Calculated properties

B2 AlPd by r2SCAN -> atomic volume 14 Å3/atom
Fe2CoPd (Cmmm), +1% biaxial strain in the (010) plane by PBEsol -> atomic volume 12 Å3/atom
MgGeO3 (C2/m), +1.5% biaxial strain in the (001) plane by PBEsol -> atomic volume 10 Å3/atom [experimental value: unstrained MgGeO3 (C2/c): volume = 10.88 Å³/atom (293 K, diffraction)]
L11 CuNi, -0.8% uniaxial strain along [1-100] by PBEsol -> atomic volume 11 Å3/atom
alpha-Sn (Fd-3m) by WC -> atomic volume 35 Å3/atom [experimental value: volume = 34.19 Å³/atom (diffraction)]
In5PAs2Sb2 (Cm) by LDA -> atomic volume 29 Å3/atom
MoRu2IrO8 (Imm2), at 10 GPa by r2SCAN -> atomic volume 10 Å3/atom
PdNi2 (Immm), +1% biaxial strain in the (010) plane by MEAM (force field) -> atomic volume 12 Å3/atom